Calculated properties

compound  symmetry  system  theory  remark  volume [Å³/atom]  measured
AgAuInBS<sub>4</sub>  I-4  -  GAM  -  21.3  -
Cd<sub>2</sub>Sn<sub>2</sub>ZnSe<sub>5</sub>  R3m  -  PET-MAD-S 1.6 (machine-learned potential)  -  30.3  -
SnSi<sub>2</sub>  C2/m  -  PBEsol  -  24.2  -
BePd<sub>2</sub>  I4/mmm  -  r2SCAN  -  12.4  -
Ag<sub>2</sub>VPO<sub>6</sub>  C2/m  biaxially strained by +1% in the (010) plane  MACE-MPA-0 (machine-learned potential)  -  13.5  unstrained Ag2VPO6 (C2/m): volume 12.33 Å³/atom (diffraction)
B<sub>3</sub>N<sub>2</sub>P  I-4m2  +4.5% uniaxial deformation along [100]  GFN1-xTB (tight binding)  -  8.0  -
MgCu<sub>2</sub>GeTe<sub>4</sub>  I-42m  biaxially strained by +4.5% in the (001) plane  PBEsol  -  28.6  -
BaMgAg<sub>2</sub>Au  Imm2  -  optB88-vdW  -  24.9  -
MoRhNi  P63/mmc  -  PBEsol  -  13.1  -
Li<sub>2</sub>Ga  Cmcm  +1% uniaxial deformation along [010]  HSE06  -  15.5  unstrained Li2Ga (Cmcm): volume 15.83 Å³/atom (diffraction)
Ca<sub>2</sub>HfZrSbP<sub>3</sub>  Pm  at a pressure of 4 GPa  PBEsol  -  20.9  -
sulfur  P3<sub>2</sub>21  -  LDA  doubtful: it relaxed to a cell whose proportions differ from the given one's by over 8%  21.3  S (Fddd): volume 25.78 Å³/atom (diffraction)
scheelite-type CaMoO4  I41/a  -1% uniaxial strain along [001]  r2SCAN  -  12.9  unstrained CaMoO4 (I41/a): volume 12.99 Å³/atom (298 K, diffraction)
LaIrRh  Imma  -  PET-OMat-S (machine-learned potential)  -  19.2  -
LaAu4  I4/mmm  -  r2SCAN  -  21.7  -
TaNbRh2Pt2Zn2  C222  -  PBEsol  -  14.6  -
AlB2-type ScB2  P6/mmm  +3% uniaxial strain along [0001]  PBEsol  -  10.1  unstrained ScB2 (P6/mmm): volume 10.08 Å³/atom (diffraction)
InPt<sub>2</sub>Te<sub>3</sub>  P-3m1  -  PBEsol  -  23.6  -
Ba<sub>2</sub>CaMgZn<sub>2</sub>Se<sub>6</sub>  C2/m  -  LDA  -  24.6  -
Ba<sub>2</sub>PbS<sub>3</sub>  P-3m1  -  r2SCAN+SOC  -  30.9  -
InAsSSe3  P1, #1  -  HSE06  -  29.7  -
Cs<sub>2</sub>LiAlCl<sub>6</sub>  Fm-3m  at a pressure of 0.5 GPa  PBEsol  -  24.3  -
Ta<sub>2</sub>CoP  Amm2  -  r2SCAN  -  14.2  -
La<sub>3</sub>Au<sub>3</sub>BiSbPH<sub>3</sub>  R3  -  HSEsol  -  19.6  -